With PBEsol+DMFT at 600 K with a fixed double counting, paramagnetic, we obtain for tetragonal FLaMnSi (No. 129) (double counting: fixed, kelvin: 600) a paramagnetic DMFT band gap of 0.0 eV, a largest PM-state long-lived site magnetic moment along one axis calculated with DMFT of 3.1 μB and a largest unscreened (instantaneous) local moment along one axis within DMFT of 3.35 μB.
In the lab, MnO (rock-salt, Fm-3m) shows an ordered moment of 4.7 μB (for Mn). With PBE+U, we obtain for wurtzite manganese(II) oxide a highest magnetic moment on any atom of 4.06 μB, a μ0M of 0.00 T and an energy change from FM to the most stable non-FM ordering of -114 meV per magnetic atom.
With r²SCAN, we obtain for orthorhombic strontium hydroxide (No. 62) a computed Eg of 4.78 eV.
With r²SCAN, we obtain for cubic perovskite BaFeO₃ a heat of formation of -2.19 eV/atom.
With PBEsol+DMFT at 600 K, we obtain for cubic O₄SiV₂ (No. 227) (double counting: following, kelvin: 600) a share of the density of states projected onto magnetic ions at the poorer gap edge in dynamical mean-field theory (0 if there is no gap or a wide band sets it) of 87 %.
Experiment gives LiF (Fm-3m) a band gap of 13.6 eV (direct, at zone centre). With HSE06, we obtain for rhombohedral lithium fluoride (No. 166) a computed Eg of 11.51 eV.
With PBE+U fit to orders, we obtain for rhombohedral AlFe₃O₆ (No. 155) (transition: Néel) a θCW (fit to energies of magnetic configurations) of -1161 K.
With r²SCAN+U+rVV10, we obtain for tetragonal manganese monochloride (No. 139) a highest magnetic moment on any atom of 4.57 μB, a μ0M of 0.00 T and an energy change from FM to the most stable non-FM ordering of -151 meV per magnetic atom.
With r²SCAN, we obtain for Sr3NiO4 (Pm-3m) an epitaxial strain on nickel (001) at the optimal symmetry-conserving lattice match of 1.2 %, a smallest commensurate supercell area on Ni(001) with at most 2% strain of 24 Å², a misfit strain for the best simple symmetry-preserving match to Ni(001) of 1.2 % and a misfit strain for the best simple lattice match to Ni(001) of 1.2 %.
Measurements on Co2KSe2 (I4/mmm) find an ordered moment of 0.6 μB (for Co, give or take 0.1, at 3.5 K, by neutron diffraction, on a powder). Calculations on tetragonal Co₂KSe₂ (No. 139) with r²SCAN (remark: the magnetic order is undecided) yield a highest magnetic moment on any atom of 2.22 μB, a μ0M of 0.00 T, an absolute spin polarisation at the Fermi level of 0.0 % and an energy change from FM to the most stable non-FM ordering of -2 meV per magnetic atom.
With r²SCAN, we obtain for La2CuNiO5 (P4/mmm) a highest magnetic moment on any atom of 1.31 μB, a μ0M of 0.00 T and an energy change from FM to the most stable non-FM ordering of -51 meV per magnetic atom.
Calculations on hexagonal BABF (No. 190) (gap: HSE06) with the Bethe-Salpeter equation (on r²SCAN's bands) yield a BSE binding energy of the lowest singlet exciton of 1.550 eV, an E(first bright exciton) − E(S1) of 659 meV, a total oscillator strength f_tot of the first bright exciton of 4.65 per nm³, an oscillator strength of the first bright exciton along its strongest polarization direction of 7.0 per nm³ and an exciton singlet–triplet splitting of 177.1 meV.
Calculations on tetragonal Mn₄Os₂Te₂Tl (No. 139) with r²SCAN yield a mean atomic volume of 20.3 Å^3/atom.
Calculations on monoclinic Li₂O₃Th (No. 15) with r²SCAN yield a net spin moment of 0.00 Bohr magnetons per atom.
With r²SCAN, we obtain for CsCl-type BeCo an epitaxial strain on silicon (001) at the optimal symmetry-conserving lattice match of 5.8 %, a smallest commensurate supercell area on Si(001) with at most 2% strain of 59 Å², a misfit strain for the best simple symmetry-preserving match to Si(001) of 5.8 % and a misfit strain for the best simple lattice match to Si(001) of 5.8 %.
Calculations on rhombohedral LuOPZn (No. 166) with r²SCAN yield a heat of formation of -2.02 eV/atom.